DFT results

| crystal | space group | theory | result | observed |
|---|---|---|---|---|
| Ni3CuZn4 | I4/mmm | r²SCAN | ħω_p (intraband, unscreened) 6.60 eV; minimum Drude plasma frequency over polarization directions 5.87 eV; lowest-energy plasmon 11.58 eV; plasmonic quality factor −ε1/ε2 at 633 nm 0.60; solar absorptivity of the opaque material 35 %; luminous transmittance of a 10 nm thick film 36 % | - |
| α-MnTe | P63/mmc | GW (G0W0 from r²SCAN) | theoretical smallest direct band-gap energy Eg,dir 1.93 eV; theoretical energy gap including spin-orbit interaction 0.98 eV; VBM quasiparticle weight Z 0.73; quasiparticle weight at the conduction band minimum 0.74 | smallest direct gap = 1.3 eV (NiAs type, approximate), band gap = 1.3 eV (roughly, an indirect gap, at liquid-helium temperature, on a bulk sample) |